Simulation summary

When KNiCrF6 [F-43m] is calculated with r2SCAN+U, the heat of formation is -2.83 eV atom⁻¹.
We ran r2SCAN on GdAuTl [F-43m, no. 216] and found that its total magnetic moment per atom is 2.61 μ_B/atom.
We ran r2SCAN+D4 on C2NS4 [P1, no. 1] (no spin) and found that its atomic volume is 22.5 Å³/atom.
Measurements on LaCuSb2 (P4/nmm) find a band gap of 0 eV (a metal, no gap). We ran r2SCAN on LaCuSb2 [P4/nmm] (no spin) and found that its theoretical band gap is 0.00 eV.
When CdCrCl4 [I41md, no. 109] is calculated with PBE, the heat of formation is -1.03 eV atom⁻¹.
We ran r2SCAN on Li2MnAgP2 [P-4m2, no. 115] and found that its site magnetic moment (max.) is 3.86 Bohr magnetons, its net magnetization is 0.47 T, its absolute DOS spin polarization at E_F is 100 % and its energy gain of the FM state over the most stable alternative spin configuration is 48 meV per magnetic atom.
We ran r2SCAN+U on CuSc2TiO6 [P21/c, no. 14] and found that its heat of formation is -3.07 eV atom⁻¹.
We ran r2SCAN on LaAlH6 [R-3m] and found that its theoretical density is 3.70 g/cm³, its ΔE vs. competing phases is -52 meV per atom and its atomization energy per atom is 3.12 eV atom⁻¹.
Experiment gives KIO4 (I41/a) a density of 3.618 g/cm³ (tetragonal, H0_4). We ran r2SCAN on KIO4 [I41/a] and found that its theoretical density is 3.71 g/cm³, its ΔE vs. competing phases is 78 meV per atom and its atomization energy per atom is 3.00 eV atom⁻¹.
When NiBe3P2 [Pn-3m, no. 224] is calculated with r2SCAN, the bulk modulus K is 138 GPa.
When Fe3Co3Pt2 [P-6m2, no. 187] is calculated with r2SCAN, the theoretical density is 12.08 g/cm³, the ΔE vs. competing phases is 138 meV per atom, the atomization energy per atom is 5.06 eV atom⁻¹ and the total DOS at the Fermi energy is 0.77 per eV per atom.
Experimentally, LiAlSiO4 (Pna21) has a volume of 11.54 Å³/atom (diffraction). We ran r2SCAN on LiAlSiO4 [I-4] and found that its atomic volume is 11.5 Å³/atom.